Simulation summary

| compound | symmetry | system | observed | theory | atomic volume [Å3/atom] |
|---|---|---|---|---|---|
| CsRbSe | P4/nmm | 1 + 1 superlattice | - | DFT-PBE | 47.7 |
| Al2Ga2N2PAs | Pm | 1/1 superlattice | - | MACE-MPA-0 (machine-learned potential) | 16.0 |
| TaWSiGe | Pmm2 | 1/1 superlattice | - | DFT-PBE | 16.1 |
| ZrWSn2Se4S4 | P2 | 2/2 superlattice | - | PET-OMat-S (machine-learned potential) | 26.0 |
| AgIn | C2/m | - | - | PET-OMat-S (machine-learned potential) | 21.7 |
| WMoSe2S2 | P3m1 | 4 + 4 superlattice | - | PET-OMAD-S+D3(BJ) (machine-learned potential) | 17.5 |
| In2SbAs | P3m1 | 3 + 3 superlattice | - | SevenNet-0 (machine-learned potential) | 33.0 |
| Ni3N | P6_322 | - | - | DFT-PBEsol | 9.5 |
| ordered Hf0.5Ti0.5VSi4 | Amm2 | - | - | SevenNet-l3i5 (machine-learned potential) | 14.3 |
| ZrTi | P-6m2 | 3 + 3 superlattice | - | PET-MAD-S 1.6 (machine-learned potential) | 20.5 |
| CoCu | P-3m1 | - | - | EAM (force field) | 11.5 |
| Cd4BiAsCl2 | P3m1 | 1 + 1 superlattice | - | PET-MAD-S 1.6 (machine-learned potential) | 31.8 |
| Pt3As | I4/mmm | - | - | PET-OMat-S (machine-learned potential) | 16.3 |
| TiCl4 | P2/c | - | TiCl4 (P21/c): volume = 29.62 Å³/atom (150 K, diffraction) | DFT (LDA) | 22.3 |
| Ta2N | R-3m | - | - | r2SCAN+rVV10 | 13.3 |
| LiGaO2 | P3m1 | - | LiGaO2 (Pna21): volume = 10.75 Å³/atom (diffraction) | DFT-PBEsol | 10.8 |
| NbC | P-6m2 | - | NbC (Fm-3m): volume = 11.16 Å³/atom (diffraction) | DFT-r2SCAN | 11.6 |
| 2H-Au | - | - | volume = 17.77 Å³/atom (diffraction) | MACE-MPA-0 (machine-learned potential) | 18.1 |
| W | - | - | volume = 15.85 Å³/atom (298 K, diffraction) | r2SCAN+D3(BJ)-ATM | 15.8 |
| ordered Al0.5In0.5GaNAs | Pc | 2/2 superlattice | - | MACE-MPA-0 (machine-learned potential) | 17.7 |
| ZrNbCN | Pmmm | 3 + 3 superlattice | - | PET-OMat-S (machine-learned potential) | 11.9 |
| PdPtAu2 | P-6m2 | 1 + 1 superlattice | - | DFT-r2SCAN | 16.5 |
| NbW3 | R-3m | - | - | DFT-r2SCAN | 16.4 |
| NaLiNb2O6 | R3 | 1 + 1 superlattice | - | DFT-PBE | 11.8 |
| Zn2PBr | P3m1 | - | - | PBE+D3(BJ) | 23.4 |
| PdPtBiSn | P-6m2 | 2/2 superlattice | - | DFT-PBE | 22.1 |
| Ba3PBi | P6_3/mmc | - | - | PBE+D4 | 41.5 |
| ordered Ge0.25Si0.75 | P3m1 | - | - | r2SCAN+rVV10+SOC | 20.6 |
| Cu3TeSe | Pmm2 | 3/3 superlattice | - | PET-OMat-S (machine-learned potential) | 18.3 |
| ordered Al0.5Ga0.5P0.5As0.25Sb0.25 | Cm | 2/2 superlattice | - | GFN1-xTB (tight binding) | 23.1 |
| AlN | - | - | volume = 10.43 Å³/atom (diffraction) | SevenNet-0+D3(BJ) (machine-learned potential) | 10.4 |
| ordered KCdP0.5Sb0.5 | P3m1 | - | - | PET-OMAD-S (machine-learned potential) | 33.9 |